First-principles data

We ran r2SCAN meta-GGA on Sn2As3O10 (space group Cm, monoclinic) and found that its V/N is 14.1 Å³/atom. We ran r2SCAN meta-GGA on Ta6InSn (space group Pm-3) and found that its V/N is 18.6 Å³/atom. We ran HSE06 hybrid DFT on Sc2GeS4 (space group Fd-3m, cubic) and found that its V/N is 22.7 Å³/atom. When LiPt4Sc5 (space group P4/mmm, tetragonal) (-2.4% (001) biaxial strain) is calculated with PET-OMAD-S (machine-learned potential), the V/N is 17.5 Å³/atom. We ran PET-OMat-S (machine-learned potential) on Bi4AuPd5 (space group Immm, orthorhombic) (under 8 GPa pressure) and found that its V/N is 20.3 Å³/atom. We ran r2SCAN meta-GGA on Hg4SSe2Te (space group P-4m2, tetragonal) and found that its V/N is 30.2 Å³/atom. We ran HSE06 hybrid DFT on Pd2Ta2GeSi (space group Pmc2_1, orthorhombic) and found that its V/N is 15.3 Å³/atom. We ran DFT (PBEsol) on Cs2CdPbO4 (space group P2/m) and found that its V/N is 17.6 Å³/atom. When FeC6Ge2N6 (space group P-3, trigonal) (under 2 GPa pressure) is calculated with r²SCAN+rVV10 (remark: doubtful: the cells may differ in a second way, such as a distortion that only some of them made, so their differences needn't come from the stated change), the V/N is 13.7 Å³/atom. When TaNi6Cd (space group P4/mmm) (-2% biaxial strain in the (001) plane) is calculated with BEEF-vdW, the V/N is 12.6 Å³/atom. When Mn8Ge (space group I4/mmm) (+0.8% biaxial strain in the (001) plane) is calculated with HSEsol, the V/N is 10.4 Å³/atom. As measured, InAu3 (Pmmn) has a volume of 17.98 Å³/atom (diffraction). When ε-InAu3 is calculated with PET-MAD-S 1.6 (machine-learned potential), the V/N is 18.7 Å³/atom. We ran DFT (PBEsol) on In3Sb2As (space group I4/mmm, tetragonal) (uniaxial [110] strain of +0.8%) and found that its V/N is 25.8 Å³/atom. When C2CdN2 (space group P42/mnm) is calculated with HSE06+D3, the V/N is 19.3 Å³/atom. We ran MACE-MPA-0 (machine-learned potential) on Zn7Hf6 (space group R-3m, rhombohedral) and found that its V/N is 17.6 Å³/atom. When AlV3 (space group Cmcm, orthorhombic) is calculated with HSE06 hybrid DFT, the V/N is 13.5 Å³/atom. We ran r2SCAN meta-GGA on Ga5N2AsSb2 (space group I-4m2, tetragonal) and found that its V/N is 19.7 Å³/atom. We ran PET-OMat-S (machine-learned potential) on Al5CuRh4 (space group P4/mmm, tetragonal) (+1.2% (001) biaxial strain) and found that its V/N is 13.6 Å³/atom. When C5As4 (space group R3c) (at 6 GPa) is calculated with r²SCAN+rVV10, the V/N is 12.7 Å³/atom. We ran HSE06 hybrid DFT on InNb2 (space group Cmcm, orthorhombic) and found that its V/N is 18.9 Å³/atom. We ran r2SCAN meta-GGA on BeMnSe2 (space group I-42d) and found that its V/N is 20.8 Å³/atom. We ran DFT (PBEsol) on PdCo4Ni2 (space group R3m, rhombohedral) and found that its V/N is 11.1 Å³/atom. Measurements on SiC (51-layer polytype, R3m) find a volume of 10.34 Å³/atom (diffraction). We ran DFT-LDA on silicon carbide (SiC) (space group P-4m2, tetragonal) and found that its V/N is 10.4 Å³/atom. We ran r2SCAN meta-GGA on Ga3In3P2As4 (space group P3m1, trigonal) and found that its V/N is 24.7 Å³/atom.